crystal  symmetry  case  experiment  theory  remark  result
Al₃PAs₂  No. 8  neutral phosphorus self-interstitial (Pᵢ), 36-atom cell  -  r2SCAN  -  calculated largest spacing between adjacent energy levels near the Fermi level 0.726 eV; calculated electronic gap between occupied and empty levels 0.246 eV
ordered InTe₀.₅Se₀.₅  No. 123  (110) face, 12.2 Å film  -  PBE  -  average nearest-neighbor distance 2.921 Å; film thickness (nucleus to nucleus) 10.09 Å; shortest nearest-neighbor distance 2.775 Å
Al₂Ga₃InAs₆  No. 156  -  -  PBE  -  a 4.119 Å; c-axis lattice parameter 20.17 Å
LaYO3  P21/m  (010) surface, 7.5 Å film  -  rSCAN  -  calculated E_g 3.3 eV
AlGa₂InAsN₃  No. 8  -  -  r2SCAN  -  mean interatomic distance between nitrogen and its 4 nearest neighbouring atoms 2.067 Å; mean interatomic distance between arsenic and its 4 nearest neighbouring atoms 2.443 Å
ordered InSb₀.₂₅P₀.₇₅  No. 215  -  -  r2SCAN  -  mean atomic volume 28 Å³/atom
wurtzite GaN  P63mc  neutral O interstitial, 36-atom cell  undoped GaN (2H, P63mc): band gap 3.4 eV  r2SCAN+D3(BJ)  -  calculated largest spacing between adjacent energy levels near the Fermi level 2.202 eV; calculated electronic gap between occupied and empty levels 2.202 eV
ordered Sn₀.₂₅Si₀.₂₅Ge₀.₅  No. 160  -  -  PBE  -  mean atomic volume 26 Å³/atom
WTiO₄  No. 7  -  -  r2SCAN  -  mean interatomic distance between titanium and its 7 nearest neighbouring atoms 2.060 Å
thortveitite-type magnesium diarsenate  -  (110) face, 15.3 Å film  -  PBEsol  -  average nearest-neighbor distance 1.752 Å; film thickness (nucleus to nucleus) 14.61 Å; shortest nearest-neighbor distance 1.674 Å
Al₂MgS₂Se₂  No. 166  substitutional gold impurity at the magnesium site (Au(Mg)), under -2.4% of biaxial strain in the (0001) plane (on the ordered crystal's own axes), 1 in 4  -  PBE+D3(BJ)  doubtful: the moment doesn't fit the electron count, so bands are partly filled on this k-mesh  total magnetization of the cell 0.779 Bohr magnetons; largest atomic spin magnetic moment 0.226 Bohr magnetons
HfTiN  Cmmm  O substituting for N (next to 4 Hf and 2 Ti), 1 in 8  -  PBE  -  electronic DOS in a window of about ±0.4 eV centered on the Fermi energy 0.485 states/eV per atom
TaNbC  P3m1  Sc substituting for Nb (site 1 of 3), 16.7% Sc  -  PW91  -  electronic DOS in a window of about ±0.4 eV centered on the Fermi energy 0.469 states/eV per atom
VHf₂N₃  No. 164  -  -  PBE  -  electronic DOS in a window of about ±0.4 eV centered on the Fermi energy 0.482 states/eV per atom
Zr2CN  R-3m  O substituting for C, 1 in 7  -  PBEsol  -  substitution energy E_sub -3.8 eV
FeCo  -  (112̄0)-oriented film, about 9 Å thick, with Mo for the outermost Fe  -  PBE  doubtful  E_vac − E_F 4.1 eV
In2Ga3AlSb6  P1  -  -  PBE  -  calculated electronic gap between occupied and empty levels 0.000 eV
full-Heusler FeCo₂Si  -  (110) face, 4.0 Å film  -  PBE  -  average nearest-neighbor distance 2.375 Å; film thickness (nucleus to nucleus) 2.185 Å; shortest nearest-neighbor distance 2.372 Å
Ta3Nb4VC6N2  Cm  -  -  PBEsol  -  electronic DOS in a window of about ±0.4 eV centered on the Fermi energy 0.649 states/eV per atom; excess enthalpy over a mechanical mixture of Cm Ta₃Nb₄VN₈ and Cm Ta₃Nb₄VC₈ -7.575 meV/atom
TiSi₂O₆  No. 21  -  -  RPBE  -  calculated largest spacing between adjacent energy levels near the Fermi level 4.168 eV; calculated electronic gap between occupied and empty levels 4.168 eV
CoRuV₂Ge₂  No. 31  -  -  PW91  -  electronic DOS in a window of about ±0.4 eV centered on the Fermi energy 1.007 states/eV per atom
orthorhombic iron ditelluride  -  (010) face, 12.5 Å film  -  PBE  doubtful  surface energy γ 0.8 J m-2
Ir₆ThLaB₄  No. 191  -  -  PBEsol  -  formation enthalpy -0.7 eV atom⁻¹
TlBS₃  No. 14  (010) face, 11.8 Å film  -  HSE06@PBE  -  electron affinity (EA) 2.5 eV
orthorhombic tungsten diphosphide  -  (010) face, 11.1 Å film  -  PW91  doubtful: it includes the strain energy of another functional's geometry  surface energy γ 1.4 J m-2
ZnReHf₂  No. 225  (110) face, 4.6 Å film  -  PET-OMAD-S (machine-learned potential)  -  surface energy γ 1.9 J m-2
silver gallium ditelluride (AgGaTe₂)  No. 122  (110) face, 8.9 Å film  bulk AgGaTe2 (chalcopyrite, I-42d): band gap 1.32 eV (298 K, direct)  HSE06@PBE  -  calculated E_g 1.9 eV
K2HgAs  P63/mmc  -  -  PBEsol  -  mean atomic volume 31 Å³/atom
sinoite (disilicon dinitride oxide)  -  (010) face, 5.5 Å film  -  PBEsol  -  electron affinity (EA) 3.8 eV
Sn2CGe  P3m1  (11-20) surface, 7.9 Å film  -  PBEsol  -  calculated E_g 0.3 eV
LiBGeO4  I-4  -  volume 9.99 Å³/atom (diffraction)  r2SCAN  -  mean atomic volume 10 Å³/atom
AlInNSb  No. 156  -  -  PET-OMAD-S (machine-learned potential)  -  lowest zone-centre optic mode frequency (negative when imaginary) 55.04 cm-1